DFT results

1. PbTiO4 (space group Cmmm): GGA-PBE energy of formation -1.8 eV per atom
2. ordered In0.25Ga0.75P0.75Sb0.25 (space group No. 25), +2.4% uniaxial strain parallel to [100]: PBEsol+D3(BJ) density of states within about 0.2 eV of the Fermi level 0.013 states/eV per atom
3. ordered Ti0.5Zr0.5S2 (space group No. 187): PET-OMat-S (machine-learned potential) (remark: doubtful: it includes the strain energy of another functional's geometry) energy of formation -1.2 eV per atom
4. cobalt rhodium oxide (CoRh2O4) (space group No. 227), under biaxial strain of +1% in the (001) plane: GGA-PBEsol calculated band gap 0.3 eV
5. La2RuAlO6 (space group No. 148): SevenNet-l3i5 (machine-learned potential) energy of formation -2.7 eV per atom
6. zinc-blende gallium monophosphide, cell parameters taken from AlP: GLLB-SC calculated smallest direct gap 3.050 eV [expt.: unstrained GaP (F-43m): smallest direct gap = 2.77 eV (298 K, spectroscopic ellipsometry)]
7. YC2 (space group I4/mmm): GGA-PBE volume 11 Å³ per atom
8. cadmium(II) telluride (CdTe) (space group No. 194): GGA-PBE volume 29 Å³ per atom [expt.: CdTe (F-43m): volume = 34.01 Å³/atom (diffraction)]
9. NbWHf2Ge8 (space group No. 47), cell parameters taken from NbWMo2Ge8: PBE+rVV10L calculated band gap 0.0 eV
10. Ti2AgCu3Al2 (space group No. 6): PET-OMat-S (machine-learned potential) bulk modulus 118 GPa
11. PbAs2S4 (space group No. 62): GGA-PBE volume 24 Å³ per atom [expt.: volume = 23.16 Å³/atom (diffraction)]
12. HfSnCl8 (space group No. 3), -1.5% uniaxial strain parallel to [100]: GGA-PBE (remark: doubtful) hole mass (harmonic mean over directions) 2.470 m_e
13. Ge2TeSe, sheet: HSE06@PBE calculated band gap 1.2 eV
14. TmYAg2 (space group Fm-3m), -1.5% biaxial strain in the (111) plane: PW91 net moment 0.3 μB per atom
15. rutile zinc(II) fluoride (space group No. 136), -1.5% uniaxial strain parallel to [001]: GGA-PBE mean electron mass 0.44 electron masses
16. cubic perovskite lead metastannate (space group No. 221), at p = 3 GPa: HSE06@PBE calculated band gap 3.3 eV [expt.: PbSnO3 (Fd-3m) at ambient pressure: band gap = 2.8 eV (powder, UV-vis diffuse reflectance)]
17. TiHfCN (space group P4/mmm), -0.8% uniaxial strain along [001]: PET-OMAD-S (machine-learned potential) energy relative to the unstrained cell 1.217 meV/atom, uniaxial stress, positive in tension -4.641 GPa
18. TiNbSi2 (space group Cmmm): GGA-PBEsol lattice constant a 3.535 Å, lattice constant b 4.484 Å, lattice constant c 7.509 Å, density 5.495 g/cm³, mean distance to the nearest neighbour 2.560 Å, shortest distance from Si to its first shell of neighbours 2.541 Å
19. Ge5Si (space group No. 156), at p = 1.5 GPa: GGA-PBEsol lowest optical phonon at the zone centre (negative if imaginary) 53.64 cm⁻¹
20. GeBi4Te7 (space group P-3m1): HSE06@PBE calculated band gap 0.7 eV [expt.: band gap = 0.21 eV (electrical resistivity)]
21. InAl2BAs4 (space group No. 156): PET-MAD-S 1.6 (machine-learned potential) bulk modulus 73 GPa
22. CdHgZnS3 (space group No. 156): GGA-PBEsol (remark: without LO-TO splitting) top optical phonon 323 cm⁻¹
23. WTaS4, isolated sheet: revPBE density of states within about 0.2 eV of the Fermi level 0.404 states/eV per atom
24. ordered RuNiGe0.5Si1.5 (space group No. 6): PW91 density of states within about 0.2 eV of the Fermi level 0.366 states/eV per atom
25. dinickel orthosilicate (Ni2SiO4) (space group No. 227), (001)-layered antiferromagnetic order: DFT-LDA net moment 0.0 μB per atom
26. Tl3Al (space group No. 187), at p = 2 GPa: PET-MAD-S 1.6 (machine-learned potential) volume 26 Å³ per atom
27. ordered In0.2Ga0.8P0.8Sb0.2 (space group No. 160), +1% uniaxial strain parallel to [0001]: DFT-LDA volume 23 Å³ per atom
28. L12 Ni3Ge: PET-OMat-S (machine-learned potential) bulk modulus 190 GPa
29. berlinite AlPO4 (space group P3221), +2.25% shear strain between [0001] and [11-20]: GGA-PBE energy relative to the unstrained cell 0.877 meV/atom, shear stress 0.887 GPa
30. TiMoCo2 (space group No. 65): PET-OMat-S (machine-learned potential) shear modulus (Hill average) 59.61 GPa, Young's modulus (Hill average) 162.9 GPa, Poisson's ratio (Hill average) 0.366, longitudinal speed of sound in a polycrystal 5.805 km/s, transverse speed of sound in a polycrystal 2.666 km/s, elastic Debye temperature 380.8 K
31. rock-salt indium mononitride: GGA-PBE volume 13 Å³ per atom [expt.: InN (P63mc): volume = 15.39 Å³/atom (diffraction)]
32. PbCaZr2O6 (space group No. 123): GGA-PBEsol mean electron mass 0.64 electron masses